Task: estimate the DFT-HSE06 result for monoclinic Cu₂GeS₃.
Answer: calculated band gap 1.20 eV
Experimentally, it has a band gap of 1.59 eV (exciton photoluminescence).

Task: estimate the DFT-HSE06 result for In2Si2O7 (C2/m).
Answer: calculated band gap 4.72 eV

Task: estimate the DFT-r2SCAN result for HfTcO₄ (P2/c).
Answer: calculated band gap 1.93 eV

Task: estimate the GW (G0W0@r²SCAN) result for Cs₂PbSn (C2/c) (start: r²SCAN).
Answer: calculated band gap 1.73 eV

Task: estimate the r²SCAN+rVV10 result for ZrZnBi₂ (P6mm).
Answer: calculated band gap 0.00 eV

Task: estimate the DFT-HSE06 result for CaAl₂O₄ (P2₁/m).
Answer: calculated band gap 6.91 eV

Task: estimate the DFT-HSE06 result for Be₂Al₆O₁₁ (P1̄).
Answer: calculated band gap 7.94 eV

Task: estimate the r²SCAN+U result for Ni₃TeO₆ (R3).
Answer: calculated band gap 2.37 eV
In experiments on it, the optical gap is 2.6 eV (roughly, the onset of strong interband transitions, at 4.2 and 300 K, from optical transmittance, on a single crystal).